Calculated properties

TaNbCo3Cu [R3m] by HSE (remark: doubtful: a missing or small moment may come from starting with too little spin, or none) → average DOS within approximately ±0.2 eV of the Fermi level 0.424 states/eV per atom
CaPdAgSn2 [I-4m2] by r²SCAN → average DOS within approximately ±0.2 eV of the Fermi level 0.452 states/eV per atom
UAu2Si2 [P4/nmm] by GGA-PBEsol (remark: not the ground state) → average DOS within approximately ±0.2 eV of the Fermi level 1.685 states/eV per atom, spin polarization near the Fermi level 81.48 %, largest on-site spin moment 2.328 μ_B [expt.: UAu2Si2 (I4/mmm): ordered moment 0.9 μB (for U, give or take 0.1, in an up-up-down pattern of equal moments, at 2 K, by neutron diffraction and magnetisation, on a single crystal)]
Sr2ZrRuO6 [I4/m] by GGA-PBEsol → average DOS within approximately ±0.2 eV of the Fermi level 0.269 states/eV per atom, spin polarization near the Fermi level -95.26 %, largest on-site spin moment 1.182 μ_B